Simulation summary

In4NP2As in Pmm2; HSE06; calculated smallest direct gap: 0.284 eV
K5AuO2Te in P4/mmm; PBEsol+D3; calculated smallest direct gap: 1.530 eV
Cd4ZnSTe4 in R3m; r²SCAN0; calculated smallest direct gap: 2.076 eV
TiPtS3Se in P3m1, +1.6% biaxial strain in the (0001) plane; HISS+SOC; calculated smallest direct gap: 0.836 eV
TlCdRhCl6 in P312, (10-10)-plane biaxial strain: -0.5%; HISS+SOC; calculated smallest direct gap: 4.002 eV; energy relative to the unstrained cell: 0.139 meV/atom; mean in-plane stress, positive in tension: -0.154 GPa
In2GaP3 in I-4m2, P = 8 GPa; HSE06; calculated smallest direct gap: 2.155 eV
ordered Si0.5Sn0.5 in P6_3mc; DD-PBE0; calculated smallest direct gap: 0.737 eV
KNaMg2P2 in P4mm; HSE06; calculated smallest direct gap: 2.229 eV
MgZn2O3 in I-4m2, (110)-plane biaxial strain: -2.25%; HLE17; calculated smallest direct gap: 2.952 eV [measured: MgZn2O3 (alloy, P63mc): band gap 3.99 eV (film, optical transmission)]
SnWS4 in P-6m2; HSE06+D3(BJ); calculated smallest direct gap: 1.542 eV
CaMg2NAs in P4/mmm, same cell size and shape as CaMg2NSb; N12-SX; calculated smallest direct gap: 0.541 eV
lithium niobite (LiNbO2), (10-10)-plane biaxial strain: +2%; HISS; calculated smallest direct gap: 2.520 eV; energy relative to the unstrained cell: 8.660 meV/atom; mean in-plane stress, positive in tension: 7.153 GPa
K3AuSe2 in R-3c; GGA-PBEsol; calculated smallest direct gap: 2.232 eV
cinnabar-type HgSe, (11-20)-plane biaxial strain: +1.5%; DD-r²SCANH; calculated smallest direct gap: 1.720 eV [measured: unstrained HgSe (F-43m): band gap 0.0 eV (zero-gap material)]
AcRhH6 in R-3m; HSE06; calculated smallest direct gap: 3.417 eV
KGeP in R3m; SG4; calculated smallest direct gap: 1.211 eV
GaAlInB2N5 in Cm, (001)-plane biaxial strain: -2.4%; DD-r²SCANH; calculated smallest direct gap: 3.770 eV
SrSnSeO6 in P312, on the lattice of CaSnSeO6; HSE06; calculated smallest direct gap: 4.637 eV
Ga2Se3 in I41md; DD-RSH-CAM; calculated smallest direct gap: 3.308 eV [measured: Ga2Se3 (α, sphalerite, F-43m): smallest direct gap 2.1 eV]
Cd3Mg3S5Te in P3m1; r²SCAN0; calculated smallest direct gap: 1.990 eV
ZnAl2Se4 in I-42m, (110)-plane biaxial strain: +1%; HISS; calculated smallest direct gap: 3.465 eV; energy relative to the unstrained cell: 1.637 meV/atom; mean in-plane stress, positive in tension: 1.082 GPa [measured: ZnAl2Se4 (I-4): band gap 3.52 eV (at 13 K, by optical spectroscopy, on a single crystal)]
SrMgC2O6 in R-3; r²SCAN+D3(BJ); calculated smallest direct gap: 5.925 eV
ZnTiF6 in Fm-3m, (001)-plane biaxial strain: +1.5%; HSE06; calculated smallest direct gap: 6.666 eV
Rb2Li2CaZnSe4 in C222, under +2.25% shear between [010] and [001]; HSE06; calculated smallest direct gap: 3.311 eV
SrPbTi2O6 in Pmm2; LDA; calculated smallest direct gap: 2.191 eV
Zn3PBrI2 in Pm; r²SCAN; calculated smallest direct gap: 2.425 eV
ordered Mg0.5Cd0.5S in P-4m2, (001)-plane biaxial strain: -2.4%; HSE06; calculated smallest direct gap: 3.009 eV
rhombohedral Al4C3 in R-3m, -1.5% uniaxial strain along [1-100], other dimensions held; HSE06; calculated smallest direct gap: 2.909 eV
NaRhO2 in R3m; HSE06; calculated smallest direct gap: 3.252 eV [measured: NaRhO2 (R-3m): band gap 1.8 eV (298 K, UV-vis diffuse reflectance)]
CrTe2 in P6_3/mmc; HSE06 (remark: not the ground state; doubtful); calculated smallest direct gap: 0.930 eV
KLi2As in R3m, same cell size and shape as KLi2P; HSE06; calculated smallest direct gap: 0.881 eV
Au2HgCl3I in P1; DD-r²SCANH; calculated smallest direct gap: 3.093 eV